{"formula": "Fe2CoPd", "sg": "P4/mmm", "case": "-4.5% biaxial strain in the (001) plane, other dimensions held", "xc": "DFT-PBE", "min. optical phonon freq. at Γ (imag. as negative) [cm-1]": 132.3}
{"formula": "In₃ZrN₄", "sg": "No. 221", "xc": "DFT (r2SCAN)", "atomic volume [Å³ per atom]": 12.8}
{"formula": "GaCuAsCl", "sg": "No. 24", "xc": "PET-OMat-S (machine-learned potential)", "remark": "without LO-TO splitting", "highest optical phonon frequency at Γ [cm-1]": 290}
{"formula": "VHfO₄", "sg": "No. 14", "xc": "DFT (r2SCAN)", "net magnetic moment μ [Bohr magnetons per atom]": 0.17}
{"formula": "NiPdPtFe", "sg": "No. 47", "case": "+2.4% biaxial strain parallel to (010)", "xc": "DFT-PBE", "a [angstrom]": 3.755, "unit-cell parameter b [angstrom]": 3.739, "unit-cell parameter c [angstrom]": 3.964, "density [g cm⁻³]": 12.41, "nearest-neighbor distance averaged over all atoms [angstrom]": 2.650, "shortest center-to-vertex distance in the Pt coordination polyhedron [angstrom]": 2.650}
{"formula": "alpha-AlLiO₂", "case": "uniaxial strain ∥ [11̄00]: +0.8%", "xc": "DFT-PBE", "min. optical phonon freq. at Γ (imag. as negative) [cm-1]": 220.1}
{"formula": "GaS", "case": "2D form, same cell size and shape as GaSe", "xc": "PW91", "E_vac − E_VBM [eV]": 6.12}
{"formula": "NaCl-type InTe", "xc": "PBE+D3", "atomic volume [Å³ per atom]": 30.3, "measured": "volume 29.22 Å³/atom (diffraction)"}
{"formula": "ordered Ga₀.₆₂₅Al₀.₃₇₅Se", "sg": "No. 156", "case": "ε_biax = +3% in the (0001) plane, all other strains zero", "xc": "DFT (r2SCAN)", "theoretical band gap [eV]": 1.10}
{"formula": "MoW₂VSi₈", "sg": "No. 10", "case": "-2% biaxial strain parallel to (010)", "xc": "DFT-PBE", "theoretical band gap [eV]": 0.00}
{"formula": "Ga₂InN₃", "sg": "No. 156", "xc": "WC", "theoretical band gap [eV]": 0.47}
{"formula": "Co₂Fe₃Mn₃", "sg": "No. 115", "xc": "DFT-PBEsol", "remark": "doubtful", "a [angstrom]": 3.956, "unit-cell parameter c [angstrom]": 5.613, "density [g cm⁻³]": 8.512, "nearest-neighbor distance averaged over all atoms [angstrom]": 2.407}
{"formula": "Zn₅CdS₃Se₃", "sg": "No. 156", "xc": "MACE-MPA-0 (machine-learned potential)", "atomic volume [Å³ per atom]": 23.0}
{"formula": "SrBi", "sg": "Cmcm", "xc": "DFT-PBEsol", "atomic volume [Å³ per atom]": 35.8}
{"formula": "ordered Cd₀.₅Hg₀.₅S", "sg": "No. 156", "case": "ε_biax = +2.4% in the (101̄0) plane, all other strains zero", "xc": "PET-MAD-S 1.6 (machine-learned potential)", "min. optical phonon freq. at Γ (imag. as negative) [cm-1]": 34.39}
{"formula": "Hf3ZrO8", "sg": "P-42m", "case": "+1% biaxial strain in the (001) plane, other dimensions held", "xc": "DFT-PBEsol", "remark": "doubtful", "hole effective mass (harmonic mean over directions) [m₀]": 1.508}
{"formula": "ordered W₀.₅Mo₀.₅SeTe", "sg": "No. 187", "case": "ε_biax = -2.25% in the (0001) plane, all other strains zero", "xc": "optB88-vdW", "energy relative to the unstrained structure [meV atom⁻¹]": 14.48, "average in-plane stress (tensile positive) [GPa]": -4.427}
{"formula": "AlGaIn₄N₆", "sg": "No. 156", "xc": "HSE06@PBE", "theoretical band gap [eV]": 1.35}
{"formula": "AlSc₂Y₃N₆", "sg": "No. 8", "xc": "SCAN", "remark": "doubtful: it includes the strain energy of another functional's geometry", "ΔEf [eV/atom]": -1.83}
{"formula": "NiKPS₄", "sg": "No. 136", "case": "+1% biaxial strain parallel to (001)", "xc": "DFT (r2SCAN)", "remark": "doubtful", "hole effective mass (harmonic mean over directions) [m₀]": 4.357}
{"formula": "NbW3S8", "sg": "Imm2", "case": "-3% biaxial strain in the (010) plane, other dimensions held", "xc": "GFN1-xTB (tight binding)", "mean density of states in a window of roughly ±0.4 eV centred on EF [states/eV per atom]": 0.365, "energy relative to the unstrained structure [meV atom⁻¹]": 21.56, "average in-plane stress (tensile positive) [GPa]": -7.360}
{"formula": "orthorhombic Ba₂SiO₄", "case": "P = 1.5 GPa", "xc": "DFT-PBE", "theoretical band gap [eV]": 5.03}
{"formula": "Al₃CuNi₂", "sg": "No. 6", "case": "+0.75% biaxial strain parallel to (100)", "xc": "DFT-PBEsol", "a [angstrom]": 4.373, "unit-cell parameter b [angstrom]": 2.810, "unit-cell parameter c [angstrom]": 6.200, "density [g cm⁻³]": 5.718, "nearest-neighbor distance averaged over all atoms [angstrom]": 2.454, "shortest center-to-vertex distance in the Cu coordination polyhedron [angstrom]": 2.497}
{"formula": "spinel CdY₂Se₄", "xc": "revPBE", "remark": "doubtful: it includes the strain energy of another functional's geometry", "ΔEf [eV/atom]": -1.52}